monoclinic Al2As3In in Cc, no. 9, indium on the aluminum site (In_Al), 4a (0.0, 0.25, 0.5), allowed μi giving the lowest defect ΔHf by r2SCAN+rVV10 with HSE06 band edges → formation energy with Fermi level at valence band top (charge 0) 0.06 eV
(110)-oriented melilite-type Ba2FeGe2O7 surface, Ba-terminated, with 2 O beneath, from the bulk band edges by HSE → ionization potential 3.2 eV
tetragonal Nb5Se2 in I4/mmm, no. 139 by r2SCAN+rVV10 → volume 19 Å³ per atom
2H-AgNiO2 in P63/mmc by r²SCAN → volume 11 Å³ per atom [experiment: AgNiO2 (R-3m): volume = 11.45 Å³/atom (diffraction)]
tetragonal Ag2Sc in I4/mmm, no. 139, neutral missing scandium atom (v_Sc), Sc-rich regime by r²SCAN → unrelaxed formation energy 2.74 eV, change of net moment 0.0 μB
cubic O4Rh2Zn in Fd-3m, no. 227, interstitial hydrogen atom (H_i) by HSE → transition level above valence band (+1/0) 1.82 eV, transition level below conduction band (+1/0) 1.08 eV, transition level above valence band (0/-1) 2.53 eV, transition level below conduction band (0/-1) 0.37 eV
orthorhombic LaP6Si2 in Cmc21, no. 36, germanium substituting for phosphorus (Ge_P), site at 0 0.08 0.72, multiplicity 4, Wyckoff letter a by HSE → transition level above valence band (0/-1) 0.14 eV, transition level below conduction band (0/-1) 1.32 eV
orthorhombic O4PRh in Imma, no. 74, neutral missing oxygen atom (v_O), 16j site at (0.22, 0.14, 0.56), O-rich conditions by r²SCAN → defect formation energy 3.9 eV
GaTi8N4 in I4/m by r²SCAN → nearest neighbours (Ti–N) 2.03 Å, nearest neighbours (Ga–Ti) 2.87 Å
Ga0.108In0.892P in F-43m, no. 216, disordered solid solution by r2SCAN+rVV10 → mean nearest neighbour distances (In–P) 2.55 Å, mean nearest neighbour distances (Ga–P) 2.39 Å
rhombohedral O12Sc6W in R-3, no. 148, missing scandium atom (v_Sc), growth conditions giving the lowest defect formation energy by r2SCAN with HSE06 band edges → formation energy with Fermi level in mid gap 3.04 eV
(130)-oriented orthorhombic NbPTi2 surface in Cmcm, no. 63, P-terminated, with Nb beneath by r²SCAN → tensile surface stress averaged over directions 2.9 N/m
Ba2SrIrO6 in C2/m, (001) surface, ending in half a plane of Sr over O by r²SCAN → outer atoms move out from slab middle (Sr) -0.09 Å
trigonal Cu2GeS4Sr in P3221, no. 154, strontium on the copper site (Sr_Cu), growth conditions giving the lowest defect formation energy by r2SCAN with HSE06 band edges (remark: further charges may be stable) → formation energy with Fermi level at valence band top (charge +1) 1.00 eV, formation energy with Fermi level at valence band top (charge -1) 4.60 eV
(0001)-oriented trigonal O9RhSr3Ti2 surface in P-3m1, no. 164, terminated by half a plane of Rh, with SrO3 beneath by r²SCAN → surface energy 1.8 J/m²
(010)-oriented orthorhombic LiO5PTi surface, terminated by half a plane of Li, with O beneath by r²SCAN → empty surface states below conduction bottom 0.37 eV, tensile surface stress averaged over directions 0.3 N/m